With DFT-PBEsol, we obtain for Sr4Ti2TaNbO12 (I4/mmm) a volume of 12.5 Å³ per atom. With r²SCAN+D3(BJ), we obtain for orthorhombic zinc scandium gallium oxide (ZnScGaO4) (Imma) a volume of 11.0 Å³ per atom. With GFN1-xTB (tight binding), we obtain for InAlPAs (P3m1) a volume of 23.6 Å³ per atom. Calculations on tetragonal barium calcium hafnium oxide (BaCaHf2O6) (I-42m) with DFT-PBEsol yield a volume of 13.6 Å³ per atom. With DFT-PBEsol, we obtain for tetragonal copper tin oxide (CuSnO2) (I4mm) a volume of 15.4 Å³ per atom. With SevenNet-0 (machine-learned potential), we obtain for monoclinic Na3LiH8O4Cl4 (C2/m) a volume of 13.7 Å³ per atom. With DFT-PBEsol, we obtain for tetragonal intermetallic Ta2RuCo (P4/mmm) (remark: not the ground state) a volume of 14.7 Å³ per atom. With DFT-r2SCAN, we obtain for ferroelectric LiNbO3 (R3c) a volume of 10.6 Å³ per atom. When it is measured, the volume is 10.63 Å³/atom (293 K, diffraction). With PET-OMat-S (machine-learned potential), we obtain for Al2InB3Sb3As3 (Cm) a volume of 22.0 Å³ per atom. Calculations on BaSrHf2O6 (Cmmm) with DFT-PBE yield a volume of 14.4 Å³ per atom. Calculations on dhcp Al (P63/mmc) with DFT-PBEsol yield a volume of 16.2 Å³ per atom. As measured, Al (Fm-3m) has a volume of 16.41 Å³/atom (diffraction). Calculations on monoclinic ordered Ta0.5Nb1.5O5 (Pm) with DFT-PBE yield a volume of 17.8 Å³ per atom. Calculations on orthorhombic Zn3SSe2 (Cmc21) with Stillinger-Weber (force field) yield a volume of 21.9 Å³ per atom. With DFT-PBEsol, we obtain for Y2Sc2AlInN6 (C2) a volume of 12.2 Å³ per atom. Calculations on monoclinic GeSi2 (C2/m) with PET-OMAD-S (machine-learned potential) yield a volume of 20.8 Å³ per atom. Calculations on In2AlAsSb2 (P3m1) with DFT-PBE yield a volume of 32.0 Å³ per atom. With DFT-PBE, we obtain for rock-salt InN a volume of 13.0 Å³ per atom. Experimentally, InN (P63mc) has a volume of 15.39 Å³/atom (diffraction). With SevenNet-l3i5 (machine-learned potential), we obtain for TaNbN2 (P-3m1) a volume of 11.0 Å³ per atom. With DFT-PBE, we obtain for tetragonal gallium aluminum antimonide (Ga2AlSb3) (I-4m2) a volume of 30.0 Å³ per atom. With revTPSS, we obtain for monoclinic Pd2Se2TeS (P21) a volume of 23.7 Å³ per atom. Calculations on L12 Fe3Ge with PET-OMat-S (machine-learned potential) yield a volume of 12.0 Å³ per atom. In the lab, Fe3Ge (P63/mmc) shows a volume of 12.21 Å³/atom (diffraction). With PET-MAD-S 1.6 (machine-learned potential), we obtain for orthorhombic perovskite CdSnO3 a volume of 12.1 Å³ per atom. With DFT-PBE, we obtain for Cd2Sn2As3P (C2) a volume of 28.6 Å³ per atom. Calculations on GeCSi3 (Cm) with DFT-PBEsol yield a volume of 16.3 Å³ per atom. Calculations on tetragonal lutetium bismuth vanadium oxide (LuBiV2O8) (I-4) with DFT-PBE yield a volume of 12.3 Å³ per atom. With PW91, we obtain for tetragonal SiS2 (I-42d) a volume of 23.0 Å³ per atom. When it is measured, the volume is 21.34 Å³/atom (diffraction). Calculations on triclinic ZnHg2S2Se (P1) with DFT-PBE yield a volume of 25.9 Å³ per atom. Calculations on In6S7 (P21/m) with PET-OMat-S (machine-learned potential) yield a volume of 24.1 Å³ per atom. In experiments on it, the volume is 22.86 Å³/atom (diffraction). Calculations on cubic cesium potassium chromium fluoride (Cs2KCrF6) (Fm-3m) with PBEsol+U yield a volume of 18.0 Å³ per atom. As measured, Cs2KCrF6 (Fm-3m) has a volume of 18.25 Å³/atom (diffraction). With DFT-PBEsol, we obtain for L10 NiPt (P4/mmm) a volume of 12.8 Å³ per atom. Calculations on orthorhombic Hg2ZnSeTe2 (Imm2) with Stillinger-Weber (force field) yield a volume of 29.8 Å³ per atom. With PET-OMat-S (machine-learned potential), we obtain for rhombohedral Co3Ge2SeS (R3m) a volume of 14.5 Å³ per atom.